Simulation summary

crystal  symmetry  case  functional  remark  result  experimental value
H2V2O5  #12  (001) plane strained biaxially by +1.2%  r²SCAN  -  V/N 9.4 Å^3/atom  -
K5CuAs2 (potassium copper arsenide)  #166  -  GGA-PBEsol  -  V/N 30.2 Å^3/atom  K5CuAs2 (P63/mmc): volume 29.38 Å³/atom (diffraction)
HfCo6Ge6 (hafnium cobalt germanide)  #191  (10-10) plane strained biaxially by +0.8%  PET-MAD-S 1.6 (machine-learned potential)  -  V/N 12.9 Å^3/atom  -
C6H4BrNO  #14  at p = 6 GPa  r²SCAN+D3(BJ)-ATM  doubtful  hole effective mass (harmonic mean over directions) 8.957 m_e  -
Mg-Cd-Hf-Bi compound MgCd3Hf4Bi4  #38  -  PET-OMat-S (machine-learned potential)  -  V/N 25.3 Å^3/atom  -
InGaB4As6  #8  -1% uniaxial strain parallel to [001]  GGA-PBEsol  -  strain energy per atom 1.059 meV per atom; uniaxial stress (+ tensile, − compressive) -1.926 GPa  -
Rh4Ga3Ge  R3  on the lattice of Co4Ga3Ge  HSE  -  mean density of states in a window of roughly ±0.2 eV centred on EF 0.376 states/eV per atom  -
Hf4AuZnC2 (hafnium gold zinc carbide)  #187  -  TM  -  heat of formation -0.67 eV/atom  -
HfFe4Al8  I4/mmm  at 5 GPa  MVS  -  mean density of states in a window of roughly ±0.4 eV centred on EF 0.473 states/eV per atom; spin polarization near the Fermi level -33.48 %; largest atomic spin magnetic moment 2.160 μ_B  -
Au-Ga compound AuGa  #11  -  LDA  doubtful  average Fermi velocity 9.268 10⁵ m/s  -
Zr4HfSiN2  #187  (0001) plane strained biaxially by +2.4%  r²SCAN  -  lattice constant a 3.328 angstrom; cell length c 14.34 angstrom; density ρ 7.239 g/cc; mean nearest-neighbour distance 2.478 angstrom; shortest center-to-vertex distance in the N coordination polyhedron 2.294 angstrom; longest N bond length in the first coordination shell 2.308 angstrom  -
MgCo2O4 (magnesium cobaltite)  #227  -  PET-OMat-S (machine-learned potential)  -  compression modulus 185 GPa  -
ScMoN2 (scandium molybdenum nitride)  #166  -  PET-OMAD-S (machine-learned potential)  -  V/N 10.3 Å^3/atom  -
TiTa4Re5  P4/mmm  on the lattice of TiTa4Mn5  PET-OMat-S (machine-learned potential)  -  isotropic shear modulus μ (Hill approximation) 193.6 GPa; Young's modulus E in the Hill approximation 510.4 GPa; stiffness matrix element C11 731.2 GPa; stiffness matrix element C12 333.2 GPa; stiffness matrix element C13 333.7 GPa; stiffness matrix element C33 739.6 GPa  -
Ni-Ag-Cu-Ir compound NiAg2Cu2Ir2  #1  P1 ordering, 46% unlike pairs  GGA-PBEsol  -  V/N 13.5 Å^3/atom  -
Mg-Ni-Zn compound MgNi4Zn3  #123  -  MACE-MPA-0 (machine-learned potential)  -  heat of formation -0.23 eV/atom  -
Pu-Pt compound PuPt5  #160  -  GGA-PBEsol  -  lattice constant a 5.239 angstrom; cell length c 12.85 angstrom; density ρ 19.88 g/cc; mean nearest-neighbour distance 2.763 angstrom  -
ErAlP2O8  #119  using the ErScP2O8 cell parameters  GGA-PBEsol  -  mean nearest-neighbour distance 1.673 angstrom; average of the 8 shortest interatomic distances from the Al site 2.205 angstrom  -
RhSbS  Pmn21  -  sX-LDA  -  computed min. direct gap 1.299 eV  -
Nb4W5Mo  P4/mmm  -1.6% uniaxial strain along [100]  GGA-PBEsol  -  V/N 16.2 Å^3/atom  -
LaCuP  P63/mmc  on the lattice of LaPdP  r²SCAN  -  stiffness matrix element C33 102.7 GPa; stiffness matrix element C44 53.38 GPa; VRH Poisson's ratio 0.261; speed of sound (longitudinal, polycrystalline) 4.640 km/s; polycrystalline transverse sound velocity 2.639 km/s; elastic Debye temperature θD 316.1 K  -
Pb2SBr2  R-3m  -  r²SCAN+rVV10  -  heat of formation -1.01 eV/atom  -
Hf2ZrMoSe8 (hafnium zirconium molybdenum selenide)  #12  -  rev-vdW-DF2  -  mean density of states in a window of roughly ±0.4 eV centred on EF 0.470 states/eV per atom; spin polarization near the Fermi level 8.01 %; largest atomic spin magnetic moment 0.389 μ_B  -
Ti-Sn compound Ti3Sn  #221  (110) plane strained biaxially by +2.4%  HSE  -  mean density of states in a window of roughly ±0.2 eV centred on EF 0.852 states/eV per atom; average Fermi velocity 2.304 10⁵ m/s; strain energy per atom 16.22 meV per atom; half-trace of the in-plane stress tensor (compression negative) 5.749 GPa  -